According to HSE06, Sn2GeSi2 (R-3m) (-0.8% biaxial strain in the (0001) plane) has a strain energy per atom of 1.602 meV/atom and an average in-plane stress (tensile positive) of -1.169 GPa.
According to PBEsol, MgZnGeS4 (No. 82) (+1.2% uniaxial strain along [110]) (remark: without LO-TO splitting) has a highest-frequency Γ mode without LO–TO splitting of 381 cm-1.
According to r2SCAN, InGa4PAs4 (No. 160) (+1.5% biaxial strain in the (0001) plane) has a mean atomic volume of 23.9 Å³/atom.
At the r²SCAN+D3(BJ) level, SrO2 (No. 63) (+2% biaxial strain in the (001) plane) shows a mean atomic volume of 17.7 Å³/atom. Experiment gives unstrained SrO2 (I4/mmm) a volume of 13.76 Å³/atom (diffraction).
According to PBEsol, AuSb (No. 11) has an E_form of -0.06 eV per atom.
According to r2SCAN, WFe4 (No. 139) has a mean atomic volume of 12.4 Å³/atom.
According to SCAN, LaIn2Al (P4/mmm) has a density of states within about 0.2 eV of the Fermi energy of 0.478 states/eV per atom.
At the HSE06 level, CsLiMnTe2 (I-4m2) (-0.8% biaxial strain in the (001) plane) (remark: not the ground state) shows a highest spin moment of any atom of 4.643 μB, a strain energy per atom of 0.574 meV/atom and an average in-plane stress (tensile positive) of -0.345 GPa.
According to LDA, SrSnSe2 (No. 166) has a conduction-band effective mass of 0.19 mₑ.
According to r2SCAN, Na2Tl3Br5 (No. 12) has an E_form of -1.38 eV per atom.
According to PBEsol, HfTaAl2 (No. 123) has a calculated bandgap energy of 0.00 eV.
At the PBEsol level, CaZnGa2 (No. 166) shows a density of states within about 0.2 eV of the Fermi energy of 0.343 states/eV per atom, an average Fermi velocity of 7.732 10⁵ m/s, a polycrystalline shear modulus in the Voigt-Reuss-Hill approximation of 31.95 GPa, an E_VRH of 79.69 GPa, a C11 of 115.8 GPa and a C12 of 34.04 GPa.
At the r2SCAN level, Mg3BN3 (No. 123) (+1% uniaxial strain along [001]) (remark: without LO-TO splitting) shows a highest-frequency Γ mode without LO–TO splitting of 1768 cm-1.
According to BEEF-vdW, SrZnC2O6 (No. 148) has a θ_D from elastic constants of 404.0 K.
At the PBEsol level, CsSnH (No. 11) shows an E_form of -0.25 eV per atom.
At the r2SCAN level, YRuIr (No. 74) (+3% biaxial strain in the (001) plane, other dimensions held) (remark: without LO-TO splitting) shows a highest-frequency Γ mode without LO–TO splitting of 195 cm-1.